Crystal & Symmetry & Theory & Remark & Result & experiment \\
\hline
orthorhombic CrSBr & Pmmn & r2SCAN meta-GGA & - & largest atomic magnetic moment 2.79 μ_B; μ_0M_s 0.50 T; E(lowest non-FM order) − E(FM) 0.0 meV per magnetic atom & ordered moment = 3.09 μB (for Cr, at 1.8 K, by neutron diffraction, on a powder), saturation moment per atom = 0.9167 μB (orthorhombic layered van der Waals, single crystal, in a saturating field, magnetization) \\
monoclinic TcBr$_{4}$ & P2/c & r2SCAN+rVV10 & - & largest atomic magnetic moment 1.98 μ_B; μ_0M_s 0.00 T; E(lowest non-FM order) − E(FM) -22 meV per magnetic atom & - \\
cubic GdPt$_{5}$ & F$\bar{4}$3m & r2SCAN meta-GGA & the magnetic order is undecided & largest atomic magnetic moment 7.04 μ_B; μ_0M_s 0.79 T; Fermi-level spin polarization magnitude 4 %; E(lowest non-FM order) − E(FM) 2 meV per magnetic atom & - \\
rhombohedral Li$_{3}$V$_{5}$O$_{8}$ & R$\bar{3}$m & r2SCAN meta-GGA & the magnetic order is undecided & largest atomic magnetic moment 1.80 μ_B; μ_0M_s 0.13 T; Fermi-level spin polarization magnitude 11 %; E(lowest non-FM order) − E(FM) -205 meV per magnetic atom & - \\
rhombohedral RbRuO$_{3}$ & R$\bar{3}$ & r2SCAN+rVV10 & - & largest atomic magnetic moment 1.35 μ_B; μ_0M_s 0.00 T; E(lowest non-FM order) − E(FM) -226 meV per magnetic atom & - \\
cubic perovskite SrCoO3 & Pm-3m & r2SCAN meta-GGA & - & largest atomic magnetic moment 2.17 μ_B; μ_0M_s 0.60 T; Fermi-level spin polarization magnitude 64 %; E(lowest non-FM order) − E(FM) 11 meV per magnetic atom & ordered moment = 2.1 μB (cubic perovskite, polycrystal, for Co, electrochemical synthesis), saturation moment per atom = 0.5 μB (cubic perovskite) \\
Cr2ReO6 & P42/mnm & r2SCAN+rVV10 & - & largest atomic magnetic moment 2.37 μ_B; μ_0M_s 0.89 T; E(lowest non-FM order) − E(FM) 3 meV per magnetic atom & ordered moment = 1.63 μB (for Cr, 2 K, neutron powder diffraction) \\
NiO$_{4}$P & Cmcm & r2SCAN+U & - & largest atomic magnetic moment 1.76 μ_B; μ_0M_s 0.49 T; Fermi-level spin polarization magnitude 32 %; E(lowest non-FM order) − E(FM) 14.3 meV per magnetic atom & - \\